Computed values

According to PET-OMat-S (machine-learned potential), tetragonal SrMoO4 (I41/a) (under 16 GPa) has a mean atomic volume of 12.8 A^3/atom. In the lab, SrMoO4 (I41/a) at ambient pressure shows a volume of 14.64 Å³/atom (298 K, diffraction).
According to PBEsol, tetragonal InBPSb (P-4m2) has a mean atomic volume of 20.5 A^3/atom.
At the PBEsol level, Zr3TiN (Pm-3m) shows a mean atomic volume of 17.6 A^3/atom.
According to PBEsol, rhombohedral Zr2Mn3Ga (R-3m) (under 5 GPa) has a mean atomic volume of 14.0 A^3/atom.